Calculated properties

When Sc$_2$PdCu (Fm$\bar{3}$m, no. 225) is calculated with r²SCAN+SOC, the volume per atom is 17.5 Å3/atom.
When hexagonal-diamond germanium (P6$_3$/mmc, no. 194) ((11$\bar{2}$0)-plane biaxial strain: +4.5%) is calculated with MS-PBEl, the volume per atom is 24.9 Å3/atom. Measurements on unstrained Ge (Fd-3m) find a volume of 22.64 Å³/atom (298 K, diffraction).